Calculated properties

r2SCAN gives a neutral Sc vacancy in Sc6InN7 (R-3) (28-atom cell) an average outward breathing displacement of the defect's nearest neighbours of 0.149 angstrom and a maximum host-atom displacement Δr_max of 0.170 angstrom. rVV10 predicts that a Zr dopant on a Nb site (ZrNb) (site 1 of 2) in Nb3 S4 (P3̄m1, No. 164) (1 in 12) has a substitutional energy of -1.4 eV. PBEsol gives Ni2 Ti3 W1 (P4/mmm, No. 123) an elastic stiffness constant C33 of 245.7 GPa, an elastic stiffness constant C44 of 57.59 GPa, a ν_VRH of 0.357, a v_L (polycrystal) of 5.374 km s⁻¹, a transverse acoustic velocity v_T in polycrystalline form of 2.538 km s⁻¹ and a Debye temperature from elastic constants of 352.9 K. OFR2 gives the neutral Sr vacancy (VSr) in Al2 Au2 Sr1 (P4/nmm, No. 129) (40-atom cell) a DOS within ~0.4 eV of E_F of 0.487 states/eV per atom. HSE06 predicts that a Sn dopant on an As site (SnAs) (site 5 of 5) in Al5 As5 Ga1 Sb1 (Pm, No. 6) (1 in 20) (remark: doubtful: it includes the strain energy of another functional's geometry) has a substitutional energy of 2.7 eV. PBEsol gives a (0 1 0) slab of Cd5 S3 Se2 (Cm, No. 8) (4.2 Å film) an E_vac − E_VBM of 5.9 eV. GW (G₀W₀@HSE06) predicts that CuBC4N4 (P-43m) has a theoretical width of the largest electronic gap close to E_F of 5.883 eV and a theoretical energy separation between the highest filled and lowest empty states of 5.883 eV. PBEsol+DMFT predicts that a Ta dopant on a Ge site (TaGe) in Ga1 Ge1 Mn1 (P4/nmm, No. 129) (1 in 8) has a highest long-lived on-site d-electron moment in the paramagnetic (PM) phase of 2.633 μB and an instantaneous d-shell moment (maximum over sites) of 3.045 μB. r2SCAN+SOC gives a (0 1 0) slab of Al2 In3 P5 (C2/m, No. 12) (7.5 Å film) an electron work function of 4.9 eV. r2SCAN predicts that a Te dopant on a S site (TeS) in Pt1 S1 Sb1 (P2₁3, No. 198) (1 in 8) has a unit-cell edge length a of 6.295 angstrom, a ⟨d⟩ from the doped site to its 4 NNs of 2.700 angstrom and a relative change in volume per atom of 2.539 %. MS-B86bl predicts that neutral antisite Co on the Ti sublattice (CoTi) (next to 10 Al and 2 Co) in Al8 Co1 Ti3 (P2/m, No. 10) (24-atom cell) has a DOS within ~0.4 eV of E_F of 0.505 states/eV per atom. PET-MAD-S 1.6 (machine-learned potential) gives Ag8 Au2 Bi3 Sb1 Sn2 (Fmm2, No. 42) (remark: doubtful: the cell and its end members may not have kept one structure) a formation energy referenced to the P4̄m2 phases of Ag₄AuSnSb₂ and Ag₄AuSnBi₂ of 1.312 meV per atom. PBEsol gives a (0 1 0) slab of Te (P2₁2₁2₁, No. 19) (4.2 Å film) an electron affinity χ of 4.4 eV. Measurements on Te (P3121) find an electron affinity of 4.6 eV. r2SCAN+SOC gives the (010) surface of Ca3Sc2HfAs6 (C2/m) (17.7 Å film) a DOS within ~0.2 eV of E_F of 0.219 states/eV per atom. PET-MAD-S 1.6 (machine-learned potential) predicts that F1 H5 K3 Sc1 (P1, No. 1) has a bulk modulus of 21 GPa. HSE06 gives SiSn (P4322) a theoretical electronic band gap of 0.5 eV. HSE06 predicts that Co1 Se2 Zr6 (P31m, No. 157) has a DOS within ~0.4 eV of E_F of 0.476 states/eV per atom. N12 predicts that a Se dopant on a P site (SeP) (site 2 of 2) in Al2 N1 P1 (P3m1, No. 156) (1 in 8) has a theoretical energy separation between the highest filled and lowest empty states of 0.000 eV. SevenNet-0 (machine-learned potential) predicts that Co1 Ru5 Ta1 Ti1 (Pm, No. 6) has a bulk modulus of 231 GPa. vdW-DF3-opt2 predicts that the (110) surface of Sc2PdAg (P4/mmm) (14.1 Å film) (remark: doubtful: it includes the strain energy of another functional's geometry) has a surface energy γ of 1.3 J/m2. BLYP gives a (0 1 0) slab of F1 H2 O1 Rb1 (Pnma, No. 62) (4.1 Å film) (remark: doubtful: it includes the strain energy of another functional's geometry) a surface energy γ of 0.1 J/m2. LDA gives a (112̄0) slab of Cs1 H1 Se1 (R3m, No. 160) (8.4 Å film) an E_vac − E_VBM of 4.3 eV. MACE-MPA-0 (machine-learned potential) predicts that a (1 0 0) slab of Cd4 S5 Sn1 (I4/mmm, No. 139) (7.7 Å film) has a surface energy γ of 0.4 J/m2. PBEsol predicts that Co1 Hf1 Si2 Zr1 (I4̄m2, No. 119) has an elastic stiffness constant C13 of 114.8 GPa, an elastic stiffness constant C33 of 242.9 GPa, an elastic stiffness constant C44 of 25.30 GPa, a highest spin magnetic moment among all atomic sites of 0.777 μB, a ν_VRH of 0.382 and a v_L (polycrystal) of 5.031 km s⁻¹. PET-OMAD-S (machine-learned potential) predicts that a (112̄0) slab of kotulskite (PdTe) (6.2 Å film) has a surface energy γ of 0.6 J/m2. HSE06 gives a (010) slab of Mo1 Nb3 Ru2 (about 13 Å thick ({110} on the underlying cubic axes)) a theoretical electronic band gap of 0.0 eV. r2SCAN predicts that Lu1 Na1 S2 (R3̄m, No. 166) has a V/N of 22 A^3/atom. Experiment gives Lu1 Na1 S2 (R-3m) a volume of 21.69 Å³/atom (300 K, diffraction). rVV10 predicts that a neutral Sn vacancy (site 4 of 4) in MgCdSn4O6 (Cm) (36-atom cell, from the pure elements) has a defect formation energy of 2.6 eV. PBEsol predicts that a Ga dopant on a Si site (GaSi) in Mn2 Si2 Y1 (I4/mmm, No. 139) (10% Ga) has a DOS within ~0.4 eV of E_F of 0.641 states/eV per atom, a near-E_F spin polarization of -9.38 %, a total magnetic moment per cell of 17.56 μB and a highest spin magnetic moment among all atomic sites of 1.923 μB. r2SCAN gives a (0 0 1) slab of In1 Ir1 O4 (P2₁/c, No. 14) (10.5 Å film) (remark: doubtful: the smearing may have much effect on the result) an electron work function of 5.8 eV. PBEsol gives the neutral Co vacancy (VCo) in Co1 Mn1 Pd6 (P4/mmm, No. 123) (32-atom cell) a DOS within ~0.4 eV of E_F of 1.117 states/eV per atom, a near-E_F spin polarization of -24.68 %, a total magnetic moment per cell of 28.46 μB and a highest spin magnetic moment among all atomic sites of 3.916 μB. r2SCAN+SOC predicts that a (112̄0) slab of Ca3 Mg4 Y2 (P3̄m1, No. 164) (11.0 Å film) has a DOS within ~0.2 eV of E_F of 1.121 states/eV per atom.